Simulation summary

According to DFT (PBEsol), a neutral missing O atom (V_O) (site 6 of 6) in NbO₆SnTa (Cm) (27 atoms per supercell, pure elements as reference) has an energy of formation of 5.0 eV. At the r2SCAN+rVV10 level, Sb substituting for Ti (site 2 of 2) in D024 TiPd3 (P63/mmc) (1 in 12) shows a substitutional energy of 1.2 eV. According to r2SCAN meta-GGA, a (001) film of CoNi2Al2 (about 7 Å thick (on the ordered crystal's own axes), with Pt for the outermost Ni) has a near-Fermi-level density of states (DOS, window half-width ≈ 0.2 eV) of 0.346 states/eV per atom. At the N12 level, Li₂RaS₄Si (I4̄2m) shows a directionally averaged hole effective mass (harmonic mean) of 1.191 m₀. At the DFT (PBEsol) level, the (311) surface of VCo3 (Pm-3m) (6.3 Å film) (remark: doubtful) shows a magnetic moment of 0.6 μB/atom. At the HSE12 level, Po (polonium) (Pm3̄m) shows a near-Fermi-level density of states (DOS, window half-width ≈ 0.2 eV) of 0.467 states/eV per atom and an average Fermi velocity of 20.00 10⁵ m/s. According to vdW-DF-cx, a neutral In vacancy (11-fold site) in LaAgIn5 (P4/mmm) (28-atom cell, from the pure elements) (remark: doubtful: it includes the strain energy of another functional's geometry) has an energy of formation of 1.0 eV. At the DFT (PBEsol) level, AsLaPdRhSb (P4/nmm) shows a lowest zone-center optical phonon frequency (negative if imaginary) of 44.15 cm^-1. At the DFT-LDA level, a (001) surface slab of Au₂Ni₄Si₇ (thickness ≈ 8 Å, Co substituted for the outermost Ni) shows a near-Fermi-level density of states (DOS, window half-width ≈ 0.2 eV) of 0.602 states/eV per atom. According to r2SCAN meta-GGA, a substitutional Al impurity at the Ni site (Al_Ni) in NiRh₂Ti (P4/mmm) (1-in-8 replacement) has a lattice constant a of 3.864 Å, a c of 3.551 Å, an average distance from the impurity site to the 12 nearest atoms of 2.692 Å and a relative variation of the volume per atom of 0.883 %. At the LAK level, a neutral Mg-on-Pd antisite defect (Mg_Pd) (site 1 of 3) in Mg₂Pd₃Sn₂ (R3m) (28 atoms per supercell, pure elements as reference) (remark: doubtful: it includes the strain energy of another functional's geometry) shows an energy of formation of 2.0 eV. At the HSE06 hybrid DFT level, a neutral missing N atom (V_N) (site 5 of 7) in Al₃Ga₄N₇ (Cm) (28 atoms per supercell, pure elements as reference) (remark: doubtful: it includes the strain energy of another functional's geometry) shows an energy of formation of 4.6 eV. At the r2SCAN meta-GGA level, GeRu₂Ta(100) surface (I4/mmm) (d_slab = 4.1 Å) shows a near-Fermi-level density of states (DOS, window half-width ≈ 0.2 eV) of 0.805 states/eV per atom. According to r2SCAN meta-GGA, CrRbSe₂(112̄0) surface (R3m) (d_slab = 7.6 Å) has an avg. NN distance rNN of 2.670 Å, a film thickness t from the outermost nuclear positions of 7.084 Å and a separation of the closest pair of atoms of 2.401 Å. According to HISS, Mn3Al9Ga (Cm) (close pair) (remark: doubtful: it includes the strain energy of another functional's geometry) has an E_int of the pair (< 0 for attraction) of -0.180 eV. According to PBEsol+D3, a neutral Sn-on-As antisite defect (Sn_As) in AsLiSn (R3̄m) (24 atoms per supercell, pure elements as reference) (remark: doubtful: it includes the strain energy of another functional's geometry) has an energy of formation of 0.9 eV. According to HSE06 hybrid DFT, a substitutional O impurity at the F site (O_F) (site 1 of 3) in CuSiF₆ (cupric hexafluorosilicate) (P1̄) (with 16.7% oxygen) has a calculated largest gap near EF of 3.535 eV, a calculated E_gap (HOMO-LUMO) of 3.535 eV, a M_tot per cell of 2 Bohr magnetons and a maximum site-projected spin moment of 0.857 Bohr magnetons. At the DFT (PBEsol) level, the (100) surface of GdNi4As2 (P42/mnm) (7.2 Å film) shows a work function φ of 4.7 eV. According to r2SCAN meta-GGA, a neutral missing Ta atom (V_Ta) (site 2 of 4) in C₂N₃Ta₄W (P3m1) (supercell of 40 atoms) has a near-Fermi-level density of states (DOS, window half-width ≈ 0.4 eV) of 0.223 states/eV per atom. According to SevenNet-0 (machine-learned potential), a substitutional S impurity at the N site (S_N) (next to 1 Al and 3 Ga) in AlGaN₂ (R3m) (1-in-16 replacement) has a substitutional energy of 1.9 eV. At the DFT-LDA level, AgC₂Li(112̄0) surface (P6̄m2) (d_slab = 5.6 Å) shows a valence band maximum below the vacuum level of 6.2 eV. According to vdW-DF3-opt1, a neutral interstitial B atom (Bᵢ) in AgAuCuMg₃Y₃ (P3) (supercell of 27 atoms) has a near-Fermi-level density of states (DOS, window half-width ≈ 0.4 eV) of 0.761 states/eV per atom. According to DD-PBE0, a neutral missing In atom (V_In) in CuIn₂LiSe₄ (I4̄2m) (supercell of 32 atoms) (remark: doubtful: the moment doesn't fit the electron count, so bands are partly filled on this k-mesh) has a calculated largest gap near EF of 0.747 eV, a calculated E_gap (HOMO-LUMO) of 0.000 eV, a M_tot per cell of 1.25 Bohr magnetons and a maximum site-projected spin moment of 0.148 Bohr magnetons. When undoped CuIn2LiSe4 (alloy, I-42d) is measured, the band gap is 1.5 eV. According to HSE06 hybrid DFT, Eu2H3Cl (P-3m1) has a calculated largest gap near EF of 1.447 eV, a calculated E_gap (HOMO-LUMO) of 1.447 eV and a maximum site-projected spin moment of 6.813 Bohr magnetons. According to DFT (PBEsol), PtBi₂ (platinum dibismuthide) (P3̄m1) has a lattice constant a of 4.070 Å and a c of 5.519 Å. At the r2SCAN meta-GGA level, NiAs-type scandium monotelluride shows a near-Fermi-level density of states (DOS, window half-width ≈ 0.2 eV) of 0.712 states/eV per atom and an average Fermi velocity of 3.624 10⁵ m/s. At the HSE06 hybrid DFT level, a (110) surface slab of AuMgSr₂ (thickness ≈ 8 Å, indices referred to the ordered cell) (remark: doubtful) shows a near-Fermi-level density of states (DOS, window half-width ≈ 0.2 eV) of 0.757 states/eV per atom. According to SevenNet-l3i5 (machine-learned potential), Ag₃Au₄CdIn (Cm) has a B0 of 100 GPa. According to HSE06 hybrid DFT, O₈Si₃Zn₂ (C2/m) has a calculated largest gap near EF of 4.969 eV and a calculated E_gap (HOMO-LUMO) of 4.969 eV. At the DFT (PBEsol) level, CuPd₂V(110) surface (P4/mmm) (d_slab = 5.8 Å) shows a near-Fermi-level density of states (DOS, window half-width ≈ 0.2 eV) of 0.968 states/eV per atom. At the BEEF-vdW level, CuNi₅Se₈ (F4̄3m) shows a near-Fermi-level density of states (DOS, window half-width ≈ 0.4 eV) of 0.679 states/eV per atom. According to HSE06 hybrid DFT, Cs4RhO4 (I4/m) (remark: not the ground state) has a lattice constant a of 8.779 Å, a c of 5.911 Å, a crystallographic density Dx of 5.093 g/cm³, an avg. NN distance rNN of 2.306 Å and a separation of the closest pair of atoms of 1.903 Å.